* PdPtMg4Ge2(11-20) in P-6m2, No. 187, 4.4 Å film: DFT (r2SCAN) D(E) averaged from about 0.2 eV below to about 0.2 eV above E_F 0.369 states/eV per atom
* TlHgYMg(110) in F-43m, No. 216, 12.7 Å film: HISS+SOC (remark: doubtful: it includes the strain energy of another functional's geometry) E_surf 0.8 J/m2
* Al4ScN5 in I-4m2, No. 119, substitutional erbium impurity at the scandium site (ErSc), 1 in 5: DD-PBE0 (remark: doubtful) theoretical widest band gap in the vicinity of the Fermi level 4.213 eV [experimental value: Al0.8Sc0.2N (alloy, P63mc): band gap 5.0 eV (film, absorption edge from spectroscopic ellipsometry)]
* YGeS(101) in P4/nmm, No. 129, 17.2 Å film: DFT (r2SCAN) E_surf 0.9 J/m2
* Cs2K2NiO4 in Cm: hybrid DFT (HSE06) ρ 3.956 g/cm^3, average distance from each atom to its closest neighbor 2.244 Å, unit-cell edge length a 9.886 Å, lattice parameter b 6.437 Å, cell parameter along the c axis 6.664 Å, cell angle beta (conventional cell) 112.5 deg
* InGaBi2 in I-42d, (110) surface, 4.6 Å film: DFT (PBEsol) ionization potential (IP) 4.4 eV
* Al2Sr3P4 in C2/c, No. 15: DFT-LDA theoretical widest band gap in the vicinity of the Fermi level 1.222 eV, theoretical energy gap between occupied and unoccupied states 1.222 eV
* Mo2Zn3O9 in P21/m, No. 11, substitutional rhenium impurity at the zinc site (ReZn) (site 3 of 3), 1 in 6: hybrid DFT (HSE06) unit-cell edge length a 8.150 Å, lattice parameter b 7.052 Å, cell parameter along the c axis 8.311 Å, avg. dopant–NN distance (5 neighbors) 2.009 Å, per-atom volume change ΔV/V_0 0.267 %
* Sc2IrAg in P4/mmm, In substituting for Ir, 1 in 8: DFT (PBEsol) D(E) averaged from about 0.4 eV below to about 0.4 eV above E_F 0.660 states/eV per atom
* Zr5Ti4Ir4 in I4/m, (101) surface, 4.0 Å film: DFT (r2SCAN) average distance from each atom to its closest neighbor 2.554 Å, film thickness measured between the outermost atomic centers 3.131 Å, shortest interatomic distance 2.354 Å
* BaPdCl4 in Pbcn, (010) surface, 6.2 Å film: DFT (r2SCAN) ionization potential (IP) 6.0 eV
* ZnNi4(10-11) in R-3m, No. 166, 8.6 Å film: HISS (remark: doubtful: the cells may be in different spin or electronic states, so their differences needn't come from the stated change) D(E) averaged from about 0.2 eV below to about 0.2 eV above E_F 0.218 states/eV per atom, DOS spin polarization near E_F -2.66 %, maximum site-projected spin moment 0.972 Bohr magnetons
* Cu2LiCsBr4 in I222, No. 23: DFT (r2SCAN) ΔH_f -1.2 eV atom⁻¹
* In5Ti2(100) in P4/mbm, No. 127, 14.9 Å film: hybrid DFT (HSE06) (remark: doubtful: it includes the strain energy of another functional's geometry) E_surf 1.2 J/m2
* MoNbN(11-20) in P3m1, No. 156, 4.6 Å film: MS0 theoretical energy band gap 0.0 eV
* VTa4N5 in P-6m2, No. 187, substitutional bismuth impurity at the vanadium site (Bi_{V}), 1 in 4: DFT (PBEsol) D(E) averaged from about 0.4 eV below to about 0.4 eV above E_F 0.204 states/eV per atom